Computed values

AlGa3P2Sb2 (space group #156) by PET-MAD-S 1.6 (machine-learned potential) (remark: without LO-TO splitting) -> maximum zone-center phonon frequency (no LO-TO splitting) 427 cm⁻¹
Hf2WSiO8 (space group #3) by CHGNet 0.3.0 (machine-learned potential) (remark: without LO-TO splitting) -> maximum zone-center phonon frequency (no LO-TO splitting) 726 cm⁻¹
2H-PbI2 (space group P-3m1), +3% biaxial strain in the (0001) plane, other dimensions held by rev-vdW-DF2 (remark: without LO-TO splitting) -> maximum zone-center phonon frequency (no LO-TO splitting) 102 cm⁻¹ [measured: PbI2 (layered hexagonal, P-3m1): highest zone-centre phonon = 94.1 cm⁻¹ (film, 300 K, Raman)]
Sr2TiNbO6 (space group P4/mmm), -1.5% biaxial strain in the (001) plane by DFT-r2SCAN (remark: without LO-TO splitting) -> maximum zone-center phonon frequency (no LO-TO splitting) 800 cm⁻¹
SnGeSi6 (space group R3m) by GFN1-xTB (tight binding) (remark: without LO-TO splitting) -> maximum zone-center phonon frequency (no LO-TO splitting) 452 cm⁻¹
WSSe, atomically thin sheet by MACE-MPA-0 (machine-learned potential) (remark: without LO-TO splitting) -> maximum zone-center phonon frequency (no LO-TO splitting) 398 cm⁻¹
Al2Zn2O5 (space group #194) by SevenNet-l3i5 (machine-learned potential) (remark: without LO-TO splitting) -> maximum zone-center phonon frequency (no LO-TO splitting) 709 cm⁻¹
FeVRbO6 (space group #74) by PET-OMat-S (machine-learned potential) (remark: without LO-TO splitting) -> maximum zone-center phonon frequency (no LO-TO splitting) 721 cm⁻¹